formula  space group  system  functional  remark  result  experiment
Mg4H7F  Amm2  -  LDA  -  theoretical energy gap 3.62 eV  -
Ba3GeTe4  Pm-3m  -  HSE06@PBE  doubtful: the k-mesh, or the interpolation on it, may be too coarse  theoretical energy gap 0.95 eV  -
MnCo2Ni  P4/mmm  -  LAK  -  density of electronic states g(E) within roughly 0.2 eV on either side of the Fermi level 0.572 states/eV per atom; mean Fermi speed 4.567 10⁵ m/s; DOS spin polarization near E_F -51.48 %; largest single-site spin moment (m_max) 3.378 Bohr magnetons  -
MoSSe  -  sheet  LDA  -  theoretical minimum direct energy gap 1.761 eV  -
Sr2CoGa3  P6_3/mmc  -  PBE  -  net magnetization 0.11 Bohr magnetons per atom  -
Re3MoO12  P4/mmm  -  r2SCAN  -  mean atomic volume 13.2 Å3/atom  -
cubic Cs2AgInBr6  -  -  HSE06  -  theoretical minimum direct energy gap 1.326 eV  optical gap 2.36 eV (powder, diffuse reflectance)
NaCl-type InAs  -  (111)-plane biaxial strain: +0.8%  SevenNet-l3i5 (machine-learned potential)  -  mean atomic volume 24.0 Å3/atom  unstrained InAs (F-43m): volume 27.79 Å³/atom (diffraction)